Computed values

At the r2SCAN+U level, LiFe2GaRh2O8 (P212121) shows a volume of 10.4 Å³ per atom.
According to r²SCAN, ReB$_3$ (P$\bar{6}$m2, no. 187) has a volume of 8.4 Å³ per atom.
According to r2SCAN+rVV10, LiZr$_3$Co$_3$SnBi$_2$ (P3m1, no. 156) has a volume of 17.8 Å³ per atom.
According to r²SCAN, Be$_2$Si$_8$C$_9$ (P3m1, no. 156) has a volume of 9.9 Å³ per atom.
According to r2SCAN+rVV10, SbSeS$_5$ (P1, no. 1) has a volume of 28.3 Å³ per atom.
At the r²SCAN level, TiTa$_3$ (Pm$\bar{3}$n, no. 223) shows a volume of 18.0 Å³ per atom.
At the HSE06 level, CsCuGeSe3 (P4cc) shows a volume of 32.9 Å³ per atom.
At the r2SCAN+rVV10 level, HgGeTe (P3m1) shows a volume of 27.0 Å³ per atom.
According to r2SCAN+D4, BiAl2Te3 (P-3m1, No. 164) has a volume of 32.0 Å³ per atom.
At the r²SCAN level, TiSiSe (P4/nmm, no. 129) shows a volume of 17.2 Å³ per atom.
At the r2SCAN+rVV10 level, SiSF$_8$ (R3, no. 146) shows a volume of 14.2 Å³ per atom.
At the r²SCAN level, PbSc$_2$O$_2$ (I4/mmm, no. 139) shows a volume of 17.5 Å³ per atom.
At the r²SCAN level, AuO (C2/c, no. 15) shows a volume of 16.0 Å³ per atom.
At the r²SCAN level, CuAl$_6$Ge$_2$ (P$\bar{6}$2m, no. 189) shows a volume of 16.3 Å³ per atom.
According to r2SCAN+U, HgNiMn$_2$O$_6$ (Cmcm, no. 63) has a volume of 12.1 Å³ per atom.
According to r2SCAN+rVV10, CuAl$_2$ (Cmce, no. 64) has a volume of 15.2 Å³ per atom. Experiment gives CuAl2 (I4/mcm) a volume of 14.96 Å³/atom (diffraction).